lanthanum scandate (R-3c), 2 GPa by DFT-LDA → V/N 13 Å³ per atom; vs expt.: LaScO3 (Pnma) at ambient pressure: volume 13.31 Å³/atom (diffraction)
InGa4AlSb6 (Cm) by r2SCAN meta-GGA (remark: doubtful: the gap is so narrow that the bands may be inverted) → hole effective mass (harmonic mean over directions) 0.061 mₑ
ceria (I41/amd) by DFT-LDA → low-frequency dielectric constant 20; vs expt.: CeO2 (cubic, Fm-3m): static permittivity 26
stannite copper manganese tin selenide, +5.4% shear, axes [001] and [100] by DFT (PBE) → electronic density of states near the Fermi level (within about 0.2 eV) 0.201 states/eV per atom, DOS spin polarization near EF 7.01 %, largest atomic spin magnetic moment 4.569 Bohr magnetons
CsCl-type TiRu by DFT (PBE) → ρ 8.452 g cm⁻³, average nearest-neighbor distance 2.669 Å, a 3.082 Å, average distance from the Ti site to its 8 nearest neighbors 2.669 Å; vs expt.: a = 3.06 Å
ordered Cd0.8Zn0.2Te (Imm2), -2% (001) biaxial strain by DFT (PBE) → calculated energy band gap 0.6 eV; vs expt.: Cd0.8Zn0.2Te (alloy, F-43m): optical gap 1.57 eV (300 K, transmission cut-on energy, optical transmission)
full-Heusler Ni2MnSn, +1.6% (111) biaxial strain by rSCAN → electronic density of states near the Fermi level (within about 0.2 eV) 0.512 states/eV per atom, average Fermi velocity 5.643 10⁵ m/s, DOS spin polarization near EF -22.65 %, largest atomic spin magnetic moment 3.865 Bohr magnetons
HfZrNb2Si4 (Pmmm), 3 GPa by DFT (PBEsol) → a 3.677 Å, unit-cell edge length b 4.602 Å, unit-cell parameter c 7.558 Å, ρ 7.374 g cm⁻³, average nearest-neighbor distance 2.615 Å, shortest Si–neighbor distance in the first coordination shell 2.592 Å
Mn2Ni2N (Cmmm) by r2SCAN meta-GGA → electronic density of states near the Fermi level (within about 0.2 eV) 0.489 states/eV per atom, DOS spin polarization near EF 15.17 %, largest atomic spin magnetic moment 3.414 Bohr magnetons
TaNbCN (Pm), uniaxial [100] strain of -3% by DFT (PBEsol) → calculated energy band gap 0.0 eV
Nb (Im-3m) by DFT (PBEsol) → incompressibility 181 GPa; vs expt.: bulk modulus 169 GPa (bcc)
Pb3S2Se (P-3m1), +1.5% [0001] uniaxial strain, lateral dimensions fixed by DFT (PBEsol) → average nearest-neighbor distance 2.986 Å, shortest Pb–neighbor distance in the first coordination shell 2.972 Å, maximum first-shell Pb–neighbour separation r_max 3.052 Å
InAlO3 (Cc) by HSE06@PBE → calculated min. direct gap 3.922 eV
HgCd3S3Te (Cm) by PBE+D3 → V/N 28 Å³ per atom
ZrHfO4 (I-4m2), on the lattice of ZrTiO4 by DFT (PBE) → average nearest-neighbor distance 2.013 Å, average distance from the Hf site to its 6 nearest neighbors 2.035 Å
CoAg2Al (P3m1), 5 GPa by DFT (PBEsol) → V/N 14 Å³ per atom
InGaSbAs (Pmm2) by DFT (PBE) → incompressibility 46 GPa
ordered GaSe0.5S0.5, two-dimensional crystal by DFT (PBEsol) (remark: doubtful) → conduction band minimum below the vacuum level 3.9 eV
perovskite potassium zinc fluoride by r2SCAN meta-GGA → electron band mass 0.46 mₑ
CuInTe2 (I-42d) by r2SCAN meta-GGA → V/N 30 Å³ per atom; vs expt.: volume 29.33 Å³/atom (diffraction)
MgCd2Se3 (P21), +1% [010] uniaxial strain, lateral dimensions fixed by PET-OMAD-S (machine-learned potential) → strain energy 0.559 meV/atom, uniaxial stress σ (positive in tension) 0.657 GPa
LaYCr2O6 (R3), uniaxial [0001] strain of +2% by DFT (PBE) → net spin moment 0.0 μ_B/atom
CaC2-type barium peroxide, uniaxial [110] strain of +1.5% by PET-OMat-S (machine-learned potential) → strain energy 1.233 meV/atom, uniaxial stress σ (positive in tension) 1.508 GPa
Li4TaBiNb2O12 (R3), uniaxial [0001] strain of -3% by DFT (PBEsol) → a 5.221 Å, unit-cell parameter c 26.97 Å, ρ 6.224 g cm⁻³, average nearest-neighbor distance 1.949 Å, shortest Li–neighbor distance in the first coordination shell 1.957 Å, maximum first-shell Li–neighbour separation r_max 2.249 Å